MgS (space group P63mc) by HSE06 hybrid DFT -> calculated minimum vertical band gap 4.570 eV
ordered Mg0.5Hg0.5Se (space group P63mc, No. 186) by HSE06@PBE -> calculated minimum vertical band gap 0.980 eV
arsenopyrite-type RuSbS, under uniaxial strain of +0.75% in the [010] direction by HSE06@PBE -> calculated minimum vertical band gap 1.796 eV
PbSrTiZrO6 (space group F-43m, No. 216), using the BaSrTiZrO6 cell parameters by HSE06 hybrid DFT -> calculated minimum vertical band gap 3.947 eV
Bi2Se3, sheet by DFT (PBE) -> calculated minimum vertical band gap 1.253 eV
ordered Mg0.4Zn0.6O (space group Cm, No. 8), -1.5% equibiaxial strain in (001), other strain components zero by DFT (PBE) -> calculated minimum vertical band gap 1.573 eV; vs experimental value: Mg0.4Zn0.6O (alloy, wurtzite, P63mc): optical gap 4.35 eV (film, 298 K, approximate, excitonic absorption edge, barrier layers, optical transmittance)
brizziite (NaSbO3), -1.2% (0001) biaxial strain by HSE06@PBE -> calculated minimum vertical band gap 4.625 eV; vs experimental value: unstrained NaSbO3 (ilmenite, R-3): band gap 3.6 eV
GeBi2S2Te2, ultrathin sheet by DFT (PBEsol) (remark: doubtful: the gap is so narrow that the bands may be crossed or inverted) -> calculated minimum vertical band gap 0.236 eV
SnSi5C6 (space group Cm, No. 8), +2.4% equibiaxial strain in (001), other strain components zero by r2SCAN meta-GGA -> calculated minimum vertical band gap 1.574 eV
ScZn2Te3F (space group P-6m2, No. 187) by LAK -> calculated minimum vertical band gap 0.996 eV
In4GaAlP6 (space group Cm, No. 8), +3.38% shear, axes [001] and [010] by DFT (PBE) -> calculated minimum vertical band gap 0.982 eV
HgZn3S4 (space group P3m1), -1.5% biaxial strain in the (0001) plane by PW91 -> calculated minimum vertical band gap 0.739 eV
ZnO (space group P4/mmm, No. 123), -3% (001) biaxial strain by HSE06 hybrid DFT -> calculated minimum vertical band gap 3.889 eV; vs experimental value: unstrained ZnO (P63mc): band gap 3.28 eV (powder, 300 K, photoluminescence)
Li2PbTiO4 (space group I-4m2), at 2 GPa by DFT (PBEsol) -> calculated minimum vertical band gap 1.296 eV
Hf2N2Se (space group P-3m1, No. 164) by HSE06 hybrid DFT -> calculated minimum vertical band gap 2.821 eV
SrTiO3 (space group P4mm, No. 99) by GW (G0W0 from LDA) -> calculated minimum vertical band gap 3.867 eV; vs experimental value: SrTiO3 (cubic perovskite, Pm-3m): smallest direct gap 3.77 eV (single crystal, 300 K, spectroscopic ellipsometry)
YNbO4 (space group P-4m2) by GW (G0W0 from PBEsol) -> calculated minimum vertical band gap 3.358 eV; vs experimental value: YNbO4 (C2/c): optical gap 4.1 eV (absorbance spectrum)
LiScS2 (space group P3m1, No. 156), +2% equibiaxial strain in (0001), other strain components zero by vdW-DF -> calculated minimum vertical band gap 1.593 eV
GeZrO4 (space group Cmmm, No. 65), under uniaxial strain of -1% in the [010] direction by PBE0@PBE -> calculated minimum vertical band gap 3.974 eV
ScGe2SbS5 (space group P3m1) by r2SCAN0 -> calculated minimum vertical band gap 1.830 eV
Ba2ZrTiO6 (space group P4mm), -3% biaxial strain in the (110) plane by WC -> calculated minimum vertical band gap 2.609 eV
Mg2GeSnO6 (space group Cc, No. 9), +1.5% equibiaxial strain in (100), other strain components zero by HSE06 hybrid DFT -> calculated minimum vertical band gap 3.941 eV
Cd2SSe (space group P3m1), -1% biaxial strain in the (0001) plane by HSE06@PBE -> calculated minimum vertical band gap 1.421 eV
ordered Sc0.5Al0.5N (space group Pna21, No. 33), -2.25% (100) biaxial strain by DFT-LDA -> calculated minimum vertical band gap 2.133 eV